DFT results

Sn2PbSi (P-6m2), -3% uniaxial strain along [0001] / DFT (PBEsol) / calculated VBM–CBM gap 0.00 eV
TiPd5Zn (P4/mmm) / DFT (PBEsol) / calculated VBM–CBM gap 0.00 eV
Au3Cu5 (Cmmm) / hybrid DFT (HSE06) / calculated VBM–CBM gap 0.00 eV
CsKRb2Mg4P4 (I4mm), -1% biaxial strain in the (100) plane / hybrid DFT (HSE06) / calculated VBM–CBM gap 2.37 eV
Y3Ru2Ni (P4/mmm), +2% biaxial strain in the (110) plane / DFT (LDA) / calculated VBM–CBM gap 0.00 eV
GeTe2 (germanium ditelluride) (P-3m1), on the lattice of PtTe2 / HISS / calculated VBM–CBM gap 0.00 eV [experimental value: GeTe2 (phase not stated): optical gap 0.81 eV (film, annealed at 120 °C, partly crystallised, Tauc plot)]
Be2Mg2Se3Te (R3m) / hybrid DFT (HSE06) / calculated VBM–CBM gap 2.02 eV
AlB2-type CrB2 (P6/mmm) / LAK / calculated VBM–CBM gap 0.00 eV [experimental value: band gap 0 eV (a metal, no gap)]
InSbGeSe4 (R3m) / hybrid DFT (HSE06) / calculated VBM–CBM gap 0.93 eV
InGaS3 (Cmc21), -0.75% biaxial strain in the (010) plane / HSE06+D3 / calculated VBM–CBM gap 3.02 eV [experimental value: unstrained InGaS3 (P61): band gap 2.73 eV (imaging spectroscopic ellipsometry)]
Ta4NiCo (I422) / DFT (PBEsol) / calculated VBM–CBM gap 0.00 eV
Ga2AsSb (Cm) / hybrid DFT (HSE06) / calculated VBM–CBM gap 0.79 eV [experimental value: GaAs0.5Sb0.5 (alloy, F-43m): band gap 0.81 eV]
BaAu2Ge2 (I4/mmm) / HISS+SOC / calculated VBM–CBM gap 0.00 eV
Cu2HgTiSSe3 (Cm) / CAM-B3LYP / calculated VBM–CBM gap 3.55 eV
HfNbO4 (I-4m2), at 12 GPa / HSE03 / calculated VBM–CBM gap 0.00 eV
YRhPtAu (Pmmm) / hybrid DFT (HSE06) / calculated VBM–CBM gap 0.00 eV
ZnGa2Se2 (R-3m) / DFT (LDA) / calculated VBM–CBM gap 0.21 eV
YIn2AlN4 (Pmm2) / DFT (PBEsol) / calculated VBM–CBM gap 0.82 eV
Pt3Pd5 (R-3m) / hybrid DFT (HSE06) / calculated VBM–CBM gap 0.00 eV
Cu (copper), +3.6% shear strain between [001] and [110] / AM05 / calculated VBM–CBM gap 0.00 eV [experimental value: unstrained Cu (Fm-3m): band gap 0 eV (a metal, no gap)]
Pb6S2SeTe3 (C2/m) / HISS+SOC / calculated VBM–CBM gap 0.38 eV
IrNiCu2Al4 (Pmmm) / DFT (LDA) / calculated VBM–CBM gap 0.00 eV
BaCaAuAg (Amm2) / r2SCAN+SOC / calculated VBM–CBM gap 0.00 eV
Cs2PtH2 (I4/mmm) / DFT (LDA) / calculated VBM–CBM gap 1.50 eV
NaScPb2O6 (R3), +0.5% biaxial strain in the (10-10) plane / HSE12s / calculated VBM–CBM gap 2.06 eV
Sr2ZnGe3 (Cm) / hybrid DFT (HSE06) / calculated VBM–CBM gap 0.00 eV
TaCuAg (P4/nmm) / HSE12 / calculated VBM–CBM gap 0.00 eV
CdGaSbS (R3m) / HISS+SOC / calculated VBM–CBM gap 1.00 eV
Ga4InAs5 (I-4m2) / hybrid DFT (HSE06) / calculated VBM–CBM gap 0.98 eV [experimental value: Ga0.8In0.2As (alloy, F-43m): band gap 1.13 eV (film, 300 K, direct; epitaxial single crystal on (100) GaAs, n = 1e17-1e18 cm-3, electroreflectance)]
In2Ga4AlAsSb6 (Cm) / HISS / calculated VBM–CBM gap 1.05 eV
SO2Cl2 (sulphuryl chloride) (Fdd2) / SOGGA / calculated VBM–CBM gap 3.85 eV
GaScIn2N4 (Cm), +1% biaxial strain in the (100) plane / hybrid DFT (HSE06) / calculated VBM–CBM gap 2.08 eV